DFT results

compound & symmetry & theory & result & expt. \\
\hline
SbCOI$_{3}$ & P4mm & r2SCAN+D4 & magnetization M 0.0 μ_B/atom & - \\
Sr2Ga2I & P63/mmc & r2SCAN+rVV10 & volume 30 Å3/atom & - \\
ZrOsSi & Pnma & DFT-r2SCAN & volume 16 Å3/atom & - \\
TiNb$_{2}$B$_{2}$ & P4/mbm & isotropic Eliashberg theory in PBEsol & superconducting transition temperature from isotropic Eliashberg theory 0.5 K & - \\
Li2ZrF6 & P42/mnm & DFT-r2SCAN & high-frequency dielectric constant 2.20; lowest optical phonon frequency 57 cm⁻¹; highest Γ-point phonon frequency including LO–TO splitting 639 cm⁻¹; Pekar factor 1/ε$_{∞}$ − 1/ε_0 0.339 & - \\
CsLuCdTe$_{2}$Se & Cmcm & r2SCAN+rVV10 & E$_{form}$ -1.3 eV atom⁻¹ & - \\
SbOCl & P2$_{1}$/m & r2SCAN+D4 & volume 22 Å3/atom & SbOCl (P21/c): volume = 22.66 Å³/atom (diffraction) \\
LaRh2Ge2 & I4/mmm & DFT-r2SCAN & density ρ 8.71 g/cm^3; formation energy with respect to competing phases -48 meV atom⁻¹; cohesive energy 5.48 eV atom⁻¹; D(E$_{F}$) 0.48 per eV per atom & - \\